Task: estimate the r2SCAN meta-GGA result for BiCaS2Br (C2/m) ((010) in-plane biaxial strain of +2%).
Answer: average volume per atom 28 Å³ per atom

Task: estimate the N12-SX result for RbSiH2 (C2).
Answer: electron effective mass 0.51 m_e

Task: estimate the PET-OMat-S (machine-learned potential) result for CuMn3Ni4 (Fmm2).
Answer: isotropic shear modulus μ (Hill approximation) 60.01 GPa, isotropic Young's modulus in the Voigt–Reuss–Hill (VRH) scheme 151.4 GPa, frequency of the highest optical mode at Γ in the computed cell 310.0 cm-1, isotropic Poisson ratio (VRH) 0.261, polycrystalline longitudinal sound velocity 4.780 km/s and aggregate shear-wave velocity V_S 2.718 km/s

Task: estimate the SevenNet-l3i5 (machine-learned potential) result for Ba2TiPbO6 (Amm2).
Answer: average volume per atom 15 Å³ per atom

Task: estimate the DFT (PBEsol) result for Ru2LaBaGe2 (P4mm).
Answer: c33 34.67 GPa, c44 15.30 GPa, ħω_p (directional average) 2.520 eV, in-plane Drude plasma frequency 2.369 eV, Drude plasma energy ħω_p along the c axis 2.797 eV and ρ × λ (directional average) 23.04 10⁻¹⁶ Ω m²

Task: estimate the PET-MAD-S 1.6 (machine-learned potential) result for MgLiAgTiSe4 (I-4).
Answer: Debye temperature (elastic) 183.5 K

Task: estimate the vdW-DF2 result for CoNb4 (Fmmm).
Answer: near-Fermi-level density of states (DOS, window half-width ≈ 0.2 eV) 1.411 states/eV per atom

Q: What does BEEF-vdW give for FeNdSi3 (Fmm2)?
A: The average volume per atom is 16 Å³ per atom.

Q: What does DFT (PBEsol) give for Zr2MoPd (Fm-3m)?
A: The K_0 is 165 GPa.

Task: estimate the BLYP result for AgPdZr4 (P4/mmm) (remark: doubtful: it includes the strain energy of another functional's geometry).
Answer: ΔE_f -0.3 eV per atom

Q: What does vdW-DF-cx give for hexagonal Na3P?
A: The m_h* (harmonic average over directions) is 0.254 m_e.

Q: What does DFT-LDA give for AlCoSi (P21/m) (9 GPa)?
A: The average volume per atom is 12 Å³ per atom.

Task: estimate the HSE06 hybrid DFT result for Ga3NAs2 (P3m1) (+2.4% biaxial strain in the (10-10) plane, other dimensions held).
Answer: near-Fermi-level density of states (DOS, window half-width ≈ 0.2 eV) 0.068 states/eV per atom, strain-induced change in total energy 13.31 meV/atom and mean biaxial stress (tension positive) 4.395 GPa

When NaCl (Fm-3m) is measured, the volume is 21.99 Å³/atom (293 K, diffraction).
Task: estimate the r2SCAN+rVV10 result for NaCl (Cmcm).
Answer: average volume per atom 22 Å³ per atom

Task: estimate the DFT (PBEsol) result for ordered In1.5Ga0.5S2Te (Cm).
Answer: static relative permittivity 9

Task: estimate the PBEsol+SOC result for MnCo4Fe (P6/mmm) (uniaxially strained by +2.4% along [0001]) (remark: doubtful).
Answer: net magnetic moment μ 0.7 Bohr magnetons per atom